Calculated properties

In the lab, unstrained SiO2 (quartz, P3121) shows a band gap of 9.0 eV (approximate). Calculations on alpha-quartz silica [P3$_1$21] (+1% biaxial strain in the (0001) plane) with HSE06@PBE yield a calculated energy band gap of 7.62 eV.
Measurements on ZnS (P63mc) find a band gap of 3.87 eV. With vdW-DF, we obtain for wurtzite zinc sulfide a calculated energy band gap of 2.06 eV.
With HSE06, we obtain for GeSSe [P3m1] a calculated energy band gap of 0.67 eV.
Experiment gives B6P (R-3m) a band gap of 3.3 eV (boron carbide type, 300 K, indirect, E perpendicular to c, optical absorption). Calculations on boron subphosphide [R$\bar{3}$m] with vdW-DF-C09 yield a calculated energy band gap of 2.45 eV.
Calculations on Hg$_2$SeTe [P$\bar{4}$m2] with GGA-PBEsol yield a calculated energy band gap of 0.00 eV.
With r²SCAN, we obtain for AsCTi$_2$ [R$\bar{3}$m] a calculated energy band gap of 0.00 eV.
Calculations on Cu3Au-type TiZn$_3$ with LAK yield a calculated energy band gap of 0.00 eV.
Calculations on HfTaNb2N4 [P4mm] with r2SCAN+SOC yield a calculated energy band gap of 0.00 eV.